With OFR2, we obtain for K2PdNiH6 (No. 164) a density of states within about 0.2 eV of the Fermi energy of 0.091 states/eV per atom.
With PBEsol, we obtain for CsCl-type iron monoaluminide (under +1.5% shear between [001] and [110]) a density of states within about 0.2 eV of the Fermi energy of 1.106 states/eV per atom, an average Fermi velocity of 3.146 10⁵ m/s, a spin polarization near the Fermi level of -72.45 %, a maximum local spin moment of 0.706 Bohr magnetons, an E(ε) − E(0) of 1.206 meV/atom and a shear stress τ of 2.264 GPa. In the lab, unstrained FeAl (Pm-3m) shows an ordered moment of 0 μB (for Fe).
Calculations on AuSb (No. 11) with LDA yield a density of states within about 0.2 eV of the Fermi energy of 0.418 states/eV per atom and an average Fermi velocity of 10.53 10⁵ m/s.
Calculations on VCu (No. 221) with r2SCAN+rVV10 yield a density of states within about 0.2 eV of the Fermi energy of 0.773 states/eV per atom and an average Fermi velocity of 2.191 10⁵ m/s.
With PBEsol, we obtain for NiPtCuAl3 (No. 25) (at 5 GPa) a density of states within about 0.2 eV of the Fermi energy of 0.419 states/eV per atom.
With r2SCAN+D3(BJ), we obtain for B2Al2NP3 (No. 156) (+1% [11-20] uniaxial strain) a density of states within about 0.2 eV of the Fermi energy of 0.035 states/eV per atom.
With r²SCAN, we obtain for eta-AuSn4 (No. 68) (remark: doubtful: the k-mesh, or the interpolation on it, may be too coarse) a density of states within about 0.2 eV of the Fermi energy of 0.400 states/eV per atom.
With PBEsol, we obtain for Ti4WCu3 (No. 123) a density of states within about 0.2 eV of the Fermi energy of 1.000 states/eV per atom, a spin polarization near the Fermi level of -0.26 % and a maximum local spin moment of 0.487 Bohr magnetons.
With PBEsol, we obtain for Ba3Ag3AuIn2 (Cm) a density of states within about 0.2 eV of the Fermi energy of 0.664 states/eV per atom.
Calculations on PtCo3 (No. 221) (-1.6% isotropic strain within the (110) plane) with PBEsol yield a density of states within about 0.2 eV of the Fermi energy of 1.202 states/eV per atom, an average Fermi velocity of 3.098 10⁵ m/s, a spin polarization near the Fermi level of -61.42 %, a maximum local spin moment of 1.706 Bohr magnetons, a μ_orb of the most magnetic element of 0.068 Bohr magnetons and an E(ε) − E(0) of 9.633 meV/atom.
Calculations on PtPd4Ag3Au (No. 44) (under +1.12% shear between [001] and [100]) with r²SCAN yield a density of states within about 0.2 eV of the Fermi energy of 0.502 states/eV per atom, an E(ε) − E(0) of 0.446 meV/atom and a shear stress τ of 0.796 GPa.
With vdW-DF, we obtain for CdAg3 (No. 194) (+1.5% isotropic strain within the (0001) plane) a density of states within about 0.2 eV of the Fermi energy of 0.263 states/eV per atom.
With r²SCAN, we obtain for NiPd2Fe (No. 123) (+2% equibiaxial strain in (001), other strain components zero) a density of states within about 0.2 eV of the Fermi energy of 0.653 states/eV per atom, an average Fermi velocity of 3.340 10⁵ m/s, a spin polarization near the Fermi level of -64.44 %, a maximum local spin moment of 3.533 Bohr magnetons, a μ_orb of the most magnetic element of 0.056 Bohr magnetons and an E(ε) − E(0) of 12.61 meV/atom.
With TASK, we obtain for AgSe (I4/m) (-1.2% uniaxial strain along [001]) a density of states within about 0.2 eV of the Fermi energy of 0.310 states/eV per atom.
Calculations on Mg2Y3Sn (No. 164) (-2.4% isotropic strain within the (0001) plane) with PBEsol yield a density of states within about 0.2 eV of the Fermi energy of 0.748 states/eV per atom, an E(ε) − E(0) of 13.74 meV/atom and an average in-plane stress (tensile positive) of -3.684 GPa.
With LDA, we obtain for Pd2BiTe (No. 187) (-2.4% [1-100] uniaxial strain) a density of states within about 0.2 eV of the Fermi energy of 0.510 states/eV per atom and an average Fermi velocity of 5.896 10⁵ m/s.